DFT results

## monoclinic Fe4O9Ti2 in Cc, transition: Néel
r²SCAN+U disordered spins results
mean-field Néel temperature from disordered spins: 358 K

## PrNiSb in P63/mmc
r²SCAN results
formation energy: -0.92 eV per atom

## hexagonal CoCrGe in P63/mmc
r²SCAN results
remark: metallic, and in good metals electrons carry most of the heat
electronic thermal conductivity by Wiedemann Franz at 300 K (PBEsol): 15.00 W/(m K)
Debye mean of the sound speeds: 3.10 km/s
highest sound speed in any direction: 6.26 km/s
lowest sound speed in any direction: 2.19 km/s
acoustic impedance of a polycrystal: 45.1 MRayl
least lattice thermal conductivity at 300 K by Cahill's model: 1.01 W/(m K)

## tetragonal P3Pd7Sr2Zn in I-4m2
r²SCAN results
volume: 17.5 Å³ per atom

## monoclinic Cd2O5U in C2/c
r²SCAN results
volume: 14.6 Å³ per atom

## wurtzite ZnS in P63mc
full matrix elements in PBEsol, on HSE06's bands results
electron mobility from full matrix elements: 440 cm²/(V s)

## cubic IrPSr in P213
r²SCAN+rVV10 results
formation energy: -1.11 eV per atom

## MgCd2S3 in Cmc21
r²SCAN+rVV10 results
magnetic moment: 0.00 μB per atom

## (105) tetragonal Ni2Si2Tb surface in I4/mmm, spin-unpolarized
r²SCAN results
surface energy: 1.78 J/m²

## cubic Al2CSc6 in Fm-3m
linear response in r²SCAN results
electron-phonon coupling λ: 0.33

## β-La2WO6 in P212121
HSE results
electronic permittivity: 4.37
lowest optical vibration at Γ: 43 cm⁻¹
highest vibration at Γ, with the longitudinal shift: 911 cm⁻¹

## rutile GeO2 in P42/mnm
r²SCAN with independent particles and HSE06's gap, where absorption reaches 1 per μm results
remark: 0.83 eV above the gap
photon energy at which absorption reaches 1 per μm: 4.57 eV

## monoclinic AsInSe in Pm
r²SCAN+rVV10 results
magnetic moment: 0.00 μB per atom

## carlfriesite (CaO8Te3)
Boltzmann equation in r²SCAN results
share of the lattice thermal conductivity that is tunnelling between modes at 300 K by the Boltzmann equation in r2SCAN: 9.58 %
ratio of the best direction's lattice thermal conductivity to the worst's at 300 K by the Boltzmann equation in r2SCAN: 2.16
lattice thermal conductivity in its worst direction at 300 K by the Boltzmann equation in r2SCAN: 2.67 W/(m K)
mean width of the phonons, as a share of their frequency, at 300 K by the Boltzmann equation in r2SCAN: 1.75 %
mean lattice thermal conductivity in r2SCAN at 300 K: 4.06 W/(m K)

## (01-1) triclinic Cu5Pd4Sb surface in P-1
r²SCAN results
work function: 4.54 eV

## (041) orthorhombic AlCl6Tl3 surface in Cmc21
r²SCAN+rVV10 results
surface energy: 0.19 J/m²

## orthorhombic CuS3Y4 in Cmmm
HSE results
formation energy: -1.67 eV per atom

## cubic OSnTi3 in Pm-3m
Meep, on r²SCAN results
contrast of the mask's dense lines: 92.7 %
mask's difference in best focus between two pitches: 10.3 nm

## (10-14) rhombohedral BiFeMg2O6 surface in R3
r²SCAN results
remark: may be polar
surface energy: 1.32 J/m²

## trigonal InS3Si in P-31m
r²SCAN results
volume: 23.0 Å³ per atom

## monoclinic CoK2O2 in P21/c
r²SCAN+U with the gap of HSE06, with independent particles results
film's extinction coefficient k at 365 nm: 0.00
film's refractive index n at 365 nm: 1.90

## orthorhombic Bi2Te3 (bismuth telluride) in Pnma
r²SCAN+rVV10 results
density: 7.58 g/cm³
energy above competing phases: 48 meV/atom
cohesive energy: 2.74 eV/atom
experiment: Bi2Te3 (R-3m): cohesive energy = 2.34 eV per atom (heats of formation); Bi2Te3 (rhombohedral, R-3m): density = 7.7 g/cm³ (293 K)

## orthorhombic Na5O4Y in Pbca, temperature: 300, mass of: Y, mass: 23.0
Boltzmann equation in PET-MAD, on a structure that the potential relaxed and DFT didn't, with Y's mass set to 23 results
mean lattice thermal conductivity at 300 K by the Boltzmann equation in a learned potential, with one element's mass changed: 2.86 W/(m K)
lattice thermal conductivity in its best direction at 300 K by the Boltzmann equation in a learned potential, with one element's mass changed: 2.91 W/(m K)
lattice thermal conductivity in its worst direction at 300 K by the Boltzmann equation in a learned potential, with one element's mass changed: 2.83 W/(m K)
ratio of the best direction's lattice thermal conductivity to the worst's at 300 K by the Boltzmann equation in a learned potential, with one element's mass changed: 1.03
mean lattice thermal conductivity with one isotope of each element at 300 K by the Boltzmann equation in a learned potential, with one element's mass changed: 2.86 W/(m K)
mean width of the phonons, as a share of their frequency, at 300 K by the Boltzmann equation in a learned potential, with one element's mass changed: 3.15 %

## monoclinic ordered Ta0.5Nb0.5S2 in Pm
r²SCAN+rVV10 results
density: 5.65 g/cm³
energy above competing phases: -4 meV/atom

## FeCo4Ga in C2/m
r²SCAN results
density: 8.71 g/cm³
energy above competing phases: 53 meV/atom
cohesive energy: 4.50 eV/atom
states at Fermi level: 0.68 per eV per atom

## trigonal Cd4H2O5 in P-3m1
r²SCAN results
electronic permittivity: 4.71

## rhombohedral LaSe2Tl in R-3m
r²SCAN results
bulk modulus: 38 GPa

## tetragonal BeTe4Zn3 in I-42m, temperature: 1200
PET-MAD, by classical dynamics at 300 K results
linear thermal expansion at 300 K in dynamics under a universal potential: 10.5 10⁻⁶/K

## monoclinic K3Se3Ti in P21/c
r²SCAN+rVV10 results
formation energy: -1.42 eV per atom

## D022 NbNi3
r²SCAN results
volume: 12.0 Å³ per atom
experiment: volume = 12.14 Å³/atom (diffraction)

## La4SbTe2 in I-42d, pH: 7
a Pourbaix diagram (r²SCAN+rVV10, with tabulated energies of ions and oxides) results
driving force to decompose in water at pH 7 and 1.23 V: 5.89 eV per atom
share of its atoms other than O and H that dissolve or leave as gas at pH 7 and 1.23 V: 100 %
volume of the solids with oxygen that it turns into at pH 7 and 1.23 V, over its own: 0.0

## tetragonal Ag2GeHgTe4 in I-42m
r²SCAN+rVV10 results
magnetic moment: 0.00 μB per atom